First-principles data

Within GW (G₀W₀@r²SCAN), SrSc2TiO6 in Pmn21 is found to have a calculated widest gap near the Fermi level of 5.175 eV and a calculated gap between filled and empty levels of 5.175 eV.
Ge8S3Se5 in Pm was studied in HSE06 hybrid DFT, where its calculated widest gap near the Fermi level equals 1.463 eV and its calculated gap between filled and empty levels equals 1.463 eV.
Within HSE06 hybrid DFT, a Ge substitutional on As (site 2 of 3) in Al7As5Sb2 in Imm2 (x_Ge = 20%) (remark: doubtful) is found to have a calculated widest gap near the Fermi level of 0.518 eV.
A neutral O interstitial in Sr2AlNbO6 in I4/m (40-atom cell) was studied in HSE06 hybrid DFT, where its calculated widest gap near the Fermi level equals 4.568 eV and its calculated gap between filled and empty levels equals 4.568 eV.
A Ge substitutional on Ga (site 2 of 2) in ordered Ga0.75Al0.25P in I-42m (1 of 15 replaced) was studied in DFT (PBEsol), where its calculated widest gap near the Fermi level equals 1.365 eV and its calculated gap between filled and empty levels equals 0.000 eV.
A Sb substitutional on Pb in CaPb4S5 in I4/m (1 of 12 replaced) was studied in HSE06 hybrid DFT, where its calculated widest gap near the Fermi level equals 1.458 eV and its calculated gap between filled and empty levels equals 0.000 eV.
A neutral native Ti interstitial in TiBr2 (titanium dibromide) in C2/m (36 atoms per supercell) was studied in HSE06+D3(BJ) (remark: doubtful: the cells may be in different spin or electronic states, so their differences needn't come from the stated change), where its calculated widest gap near the Fermi level equals 0.955 eV.
As substituting for P in FePO4 in C2 (1 in 4) was studied in r2SCAN meta-GGA, where its calculated widest gap near the Fermi level equals 2.579 eV and its calculated gap between filled and empty levels equals 2.579 eV.
Within HSE06 hybrid DFT, Se substituting for Te in Li2BaSiTe4 in I-42m (1 in 16) is found to have a calculated widest gap near the Fermi level of 1.478 eV and a calculated gap between filled and empty levels of 1.478 eV.
Within HISS, Ta substituting for Ge in chalcopyrite CdGeP2 in I-42d (1 in 8) is found to have a calculated widest gap near the Fermi level of 1.085 eV, a calculated gap between filled and empty levels of 1.085 eV, a net spin moment of the cell of 1 μB and a largest spin moment on one atom of 0.519 μB. In the lab, undoped CdGeP2 (I-42d) shows a band gap of 1.8 eV.
An I substitutional on At in PbAt2 in C2/m (1 of 24 replaced) was studied in DFT-LDA, where its calculated widest gap near the Fermi level equals 1.326 eV and its calculated gap between filled and empty levels equals 1.326 eV.
A Se substitutional on Sb in cubic potassium cesium antimonide (1 of 8 replaced) was studied in r2SCAN meta-GGA, where its calculated widest gap near the Fermi level equals 1.334 eV and its calculated gap between filled and empty levels equals 0.000 eV. As measured, undoped CsK2Sb (Fm-3m) has a band gap of 1.0 eV.
Within HSE06 hybrid DFT, a Sn substitutional on Ga (site 1 of 2) in In2Ga3AlAs6 in P2 (1 of 6 replaced) is found to have a calculated widest gap near the Fermi level of 0.719 eV and a calculated gap between filled and empty levels of 0.000 eV.
A Na substitutional on Mg in Mg2AgAlS4 in I-42m (1 of 10 replaced) was studied in r²SCAN+D3(BJ)-ATM, where its calculated widest gap near the Fermi level equals 2.879 eV and its calculated gap between filled and empty levels equals 0.000 eV.
A neutral Se-on-S antisite defect (site 2 of 5) in a sheet of Hf2TiS5Se (27 atoms per supercell) was studied in r²SCAN+D3(BJ)-ATM, where its calculated widest gap near the Fermi level equals 0.727 eV and its calculated gap between filled and empty levels equals 0.727 eV.
A neutral vacant Ag site in Rb2AgCrCl6 in Fm-3m (40 atoms per supercell) was studied in DD-r²SCANH, where its calculated widest gap near the Fermi level equals 3.007 eV, its calculated gap between filled and empty levels equals 0.828 eV, its net spin moment of the cell equals 11 μB and its largest spin moment on one atom equals 3.033 μB.
Br substituting for Te in Cs2NaLiTe2 in P-4m2 (1 in 8) was studied in HSE06 hybrid DFT, where its calculated widest gap near the Fermi level equals 2.713 eV and its calculated gap between filled and empty levels equals 0.000 eV.
Within HSEsol, a N substitutional on O (next to 3 Ge) in TiGeO4 in Pmmm (x_N = 6.25%) is found to have a calculated widest gap near the Fermi level of 2.880 eV, a calculated gap between filled and empty levels of 2.880 eV, a net spin moment of the cell of 1 μB and a largest spin moment on one atom of 0.744 μB.
Within DFT (PBEsol), As substituting for Cu in chalcopyrite CuAlSe2 in I-42d (25% As) is found to have a calculated widest gap near the Fermi level of 0.475 eV and a calculated gap between filled and empty levels of 0.475 eV. In experiments on undoped CuAlSe2 (chalcopyrite, I-42d), the band gap is 2.67 eV (298 K).
Within GW (G₀W₀@HSE06), HfZrO4 in I41md is found to have a calculated widest gap near the Fermi level of 6.401 eV and a calculated gap between filled and empty levels of 6.401 eV.
Within HSE06 hybrid DFT, an As substitutional on Sn in antiperovskite Sr3SnO (x_As = 25%) is found to have a calculated widest gap near the Fermi level of 0.373 eV and a calculated gap between filled and empty levels of 0.000 eV.
A neutral H vacancy (3-fold site) in CsPH in P1 (36-atom cell) was studied in DSH, where its calculated widest gap near the Fermi level equals 3.251 eV, its calculated gap between filled and empty levels equals 3.251 eV, its net spin moment of the cell equals 1 μB and its largest spin moment on one atom equals 0.240 μB.
A neutral As-on-P antisite defect (next to 4 B) in AlB2P2As in P21 (48 atoms per supercell) was studied in DSH, where its calculated widest gap near the Fermi level equals 0.891 eV and its calculated gap between filled and empty levels equals 0.891 eV.
An In substitutional on Hf in a sheet of HfSHBr (1 of 9 replaced) was studied in r2SCAN meta-GGA, where its calculated widest gap near the Fermi level equals 2.573 eV and its calculated gap between filled and empty levels equals 0.000 eV.